DFT results

antiferrodistortive strontium titanium trioxide by GW (G₀W₀@PBE) → computed minimum direct band gap 3.479 eV [expt.: band gap 3.26 eV (perovskite, single crystal, 3 K, optical absorption)]